Simulation summary

At the r2SCAN meta-GGA level, hexagonal Fe<sub>2</sub>Sc<sub>2</sub>N<sub>3</sub>Cl<sub>3</sub> (P-6m2) (remark: not the ground state) shows a net spin moment of 0.76 Bohr magnetons per atom.
According to DFT-LDA, tetragonal FeRuTi<sub>2</sub> (P4/mmm) has an average electron speed at the Fermi level of 3.548 10⁵ m/s.
According to PET-MAD-S 1.6 (machine-learned potential), CuPt-ordered GaP<sub>0.5</sub>As<sub>0.5</sub> (R3m order with 50% unlike pairs) has an E − E(R3m order, 25% unlike pairs) of 1.459 meV per atom.
At the DFT (PBEsol) level, trigonal Al<sub>3</sub>Ga<sub>2</sub>Sc<sub>3</sub>N<sub>8</sub> (P3m1) shows a theoretical minimum direct energy gap of 2.750 eV.
At the DFT (PBEsol) level, hexagonal Co<sub>9</sub>Mo (P-6m2) (+0.8% biaxial strain in the (0001) plane) shows an ε<sub>zz</sub> (z normal to the (0001) plane) of -0.510 %.
At the DFT (PBE) level, orthorhombic VNi<sub>2</sub>Si (Pmm2) shows an E<sub>form</sub> of -0.32 eV per atom.
According to optB88-vdW, bcc Li has a bulk modulus B of 14 GPa. Experiment gives it a bulk modulus of 11.6 GPa (300 K).
According to DFT (PBE), tetragonal perovskite TiPbO<sub>3</sub> (remark: doubtful: it relaxed to a cell whose proportions differ from the given one's by over 8%) has a volume per atom of 14.1 Å^3/atom. In experiments on TiPbO3 (P4mm), the volume is 12.66 Å³/atom (90 K, diffraction).
At the MACE-MPA-0 (machine-learned potential) level, tetragonal Ga<sub>2</sub>FeCr (P4/mmm) (+2.4% uniaxial strain along [110]) shows an E<sub>strained</sub> − E<sub>unstrained</sub> of 3.339 meV per atom and a uniaxial stress (tension positive) of 3.249 GPa.
According to SevenNet-0 (machine-learned potential), Ni4SiGe3 (Pm) (+1.5% uniaxial strain along [100]) has an E<sub>strained</sub> − E<sub>unstrained</sub> of 0.451 meV per atom and a uniaxial stress (tension positive) of 0.712 GPa.
At the DFT (PBEsol) level, 15R-SiC (+2.4% biaxial strain in the (0001) plane) shows a static ε<sub>r</sub> of 10.8. In experiments on unstrained SiC (15R, R3m), the static permittivity is 9.7 (in the basal plane).
According to DFT (PBE), TiNbGe2 (Pmm2) has a calculated density of 7.105 g cm⁻³, a mean nearest-neighbour distance of 2.744 Å, a cell length a of 3.004 Å, a lattice constant b of 4.265 Å, a lattice constant c of 5.218 Å and an average Nb-site bond length (12 nearest neighbors) of 2.886 Å.
At the LAK level, rhombohedral SnAu<sub>4</sub>Sb (R3) (at 4 GPa) shows a theoretical energy band gap of 0.00 eV.
According to DFT-LDA, tetragonal ordered Hf<sub>0.5</sub>Zr<sub>0.5</sub>O<sub>2</sub> (I-42m) has a theoretical energy band gap of 4.12 eV.
At the DFT (PBE) level, rock-salt LaP (Fm-3m) (+2.4% biaxial strain in the (001) plane) shows a volume per atom of 28.8 Å^3/atom. When unstrained LaP (Fm-3m) is measured, the volume is 27.18 Å³/atom (diffraction).
At the PBEsol+SOC level, tetragonal ordered Hf<sub>0.5</sub>Zr<sub>0.5</sub>N (P4/mmm) shows a near-Fermi-level density of states (DOS, window half-width ≈ 0.2 eV) of 0.310 states/eV per atom and an average electron speed at the Fermi level of 9.960 10⁵ m/s.
According to DFT (PBE), cubic RhMn<sub>3</sub>N (Pm-3m) (remark: doubtful) has a near-Fermi-level density of states (DOS, window half-width ≈ 0.2 eV) of 1.258 states/eV per atom.
According to PET-OMAD-S+D3(BJ) (machine-learned potential), hexagonal AlB<sub>5</sub>P<sub>6</sub> (P-6m2) has a G<sub>Hill</sub> of 40.81 GPa, a Young's modulus (Voigt–Reuss–Hill average) of 102.4 GPa, an elastic constant C<sub>11</sub> of 327.8 GPa, an elastic constant C<sub>12</sub> of 145.6 GPa, an elastic constant C<sub>13</sub> of -2.71 GPa and an elastic constant C<sub>33</sub> of 36.66 GPa.
According to DFT (PBEsol), tetragonal Zn<sub>3</sub>CuNi<sub>2</sub> (P4/mmm) (-2% biaxial strain in the (110) plane) has an ε<sub>zz</sub> (z normal to the (110) plane) of 1.935 %.
According to PBE+D3(BJ), trigonal GaScS<sub>3</sub> (P3m1) has a static ε<sub>r</sub> of 12.1.
According to GW (G₀W₀@PBE), rock-salt AgBr (at 2 GPa) has a theoretical energy band gap of 1.75 eV. In the lab, AgBr (Fm-3m) at ambient pressure shows a band gap of 2.5 eV (powder, UV-vis diffuse reflectance).
According to SCAN, rhombohedral ordered Sc<sub>0.5</sub>Al<sub>0.5</sub>N (R-3m) has a theoretical energy band gap of 1.14 eV.
At the PBE+rVV10L level, trigonal GeSi<sub>5</sub> (P3m1) shows an E<sub>form</sub> of 0.01 eV per atom.
According to DFT (PBEsol), hexagonal CrLaGe<sub>3</sub> (P6<sub>3</sub>/mmc) (+3% biaxial strain in the (10-10) plane, other dimensions held) has a near-Fermi-level density of states (DOS, window half-width ≈ 0.2 eV) of 0.432 states/eV per atom, a spin polarization near E<sub>F</sub> of -37.26 %, a largest on-site spin moment of 1.483 Bohr magnetons, an E<sub>strained</sub> − E<sub>unstrained</sub> of 23.23 meV per atom and a direction-averaged in-plane stress σ<sub>ip</sub> (positive for tension) of 6.402 GPa. In the lab, unstrained CrLaGe3 (P63/mmc) shows an ordered moment of 1.22 μB (for Cr, by neutron diffraction).